In experiments on AlGeMn (P4/nmm), the band gap is 0 eV (metallic, no gap). SOGGA predicts that Cu2Sb-type AlGeMn (space group P4/nmm) has a calculated band-gap energy of 0.00 eV.
r²SCAN+SOC gives tetragonal AlMgPt₂ (110) (space group P4/mmm) (thickness t = 10.2 Å) a calculated band-gap energy of 0.00 eV.
Measurements on BaMoO4 (I41/a) find an optical gap of 4.43 eV (at an unstated temperature, by optical absorption, on a single crystal). HISS predicts that scheelite-type BaMoO₄ (001) (space group I4₁/a) (thickness t = 12.6 Å) has a calculated band-gap energy of 6.35 eV.
HISS predicts that rhombohedral ordered Ba₀.₅Sr₀.₅Te (112̄0) (space group R3m) (thickness t = 7.0 Å) has a calculated band-gap energy of 2.57 eV.
vdW-DF gives tetragonal GaO (001) (space group P4₁2₁2) (thickness t = 11.2 Å) a calculated band-gap energy of 0.00 eV.
When Pd (Fm-3m) is measured, the band gap is 0 eV (a metal, no gap). HSE predicts that Pd (space group R-3m) has a calculated band-gap energy of 0.00 eV.
r²SCAN gives tetragonal PtTi (110) (space group P4/mmm) (thickness t = 9.8 Å) a calculated band-gap energy of 0.00 eV.
HSE predicts that the (11-20) surface of HgGa4Sb4Te (space group R3m) (6.5 Å film) has a calculated band-gap energy of 0.75 eV.
HSE12 predicts that triclinic Be₂BiP₂SbSn₂ (space group P1) has a calculated band-gap energy of 0.70 eV.
HSE gives the (11-20) surface of CrWCN (space group P3m1) (5.6 Å film) a calculated band-gap energy of 0.00 eV.
HSE predicts that cubic O₃Po₂S (space group Pn3̄m) has a calculated band-gap energy of 1.13 eV.
HSE predicts that monoclinic Ca₂Cu₂Sn (space group C2/c) has a calculated band-gap energy of 0.00 eV.
HISS predicts that orthorhombic Mo₄Nb (010) (space group Fmmm) (thickness t = 4.5 Å) has a calculated band-gap energy of 0.00 eV.
HSE predicts that hexagonal CoGeTi (101̄0) (space group P6₃mc) (thickness t = 6.9 Å) has a calculated band-gap energy of 0.00 eV.
Experiment gives Cd2CuInSe4 (alloy, F-43m) a band gap of 1.05 eV. HISS gives monoclinic Cd₂CuInSe₄ (space group Cm) a calculated band-gap energy of 1.08 eV.
HSE gives monoclinic Cu₂Ga₂S₂Se₃Zn (space group Cm) a calculated band-gap energy of 1.47 eV.
LAK predicts that the (11-20) surface of InAlPSb (space group P3m1) (8.5 Å film) has a calculated band-gap energy of 1.77 eV.
vdW-DF2 predicts that monoclinic As₂Ga₃In₂N₃ (space group Cm) has a calculated band-gap energy of 0.00 eV.
mBEEF gives monoclinic ordered Ga₀.₆Al₀.₄P₀.₈Sb₀.₂ (space group Cm) (remark: doubtful: so small a gap may close between the k-points) a calculated band-gap energy of 0.03 eV.
M06-2X gives triclinic Al₅As₃BiInP₂ (space group P1) a calculated band-gap energy of 3.49 eV.
HSE gives the (10-11) surface of Mn3Ga4 (space group R-3m) (10.6 Å film) a calculated band-gap energy of 0.00 eV.
HISS predicts that tetragonal O₆TiZr₂ (001) (space group P4₂/mnm) (thickness t = 14.1 Å) has a calculated band-gap energy of 4.62 eV.
HSE predicts that tetragonal Ag₈Cr (001) (space group I4/mmm) (thickness t = 8.1 Å) has a calculated band-gap energy of 0.00 eV.
GGA-PBEsol gives orthorhombic ordered Zr₀.₅Ti₀.₅Si₂ (100) (space group Pmma) (thickness t = 10.8 Å) a calculated band-gap energy of 0.00 eV.
r²SCAN predicts that Mn12W2CrFe (space group Imm2) (remark: doubtful) has a calculated band-gap energy of 0.00 eV.
r²SCAN gives Pd10CdNi (space group C2/m) a calculated band-gap energy of 0.00 eV.
r²SCAN+SOC gives the (010) surface of Sr2CaIr (space group Pnma) (4.8 Å film) a calculated band-gap energy of 0.00 eV.
r²SCAN+SOC predicts that the (0001) surface of Ti3Mo2 (space group R-3m) (13.7 Å film) has a calculated band-gap energy of 0.00 eV.
HSE gives Sr2ZrS2Te2 (space group I4/mmm) a calculated band-gap energy of 0.61 eV.
HSE predicts that orthorhombic AlCoTi (001) (space group Cmcm) (thickness t = 6.0 Å) has a calculated band-gap energy of 0.00 eV.
HSE gives orthorhombic CoGeZr (001) (space group Pnma) (thickness t = 10.7 Å) a calculated band-gap energy of 0.00 eV.
evGW0@r²SCAN gives trigonal I₆Mg₂Mn (space group P3̄1m) a calculated band-gap energy of 4.94 eV.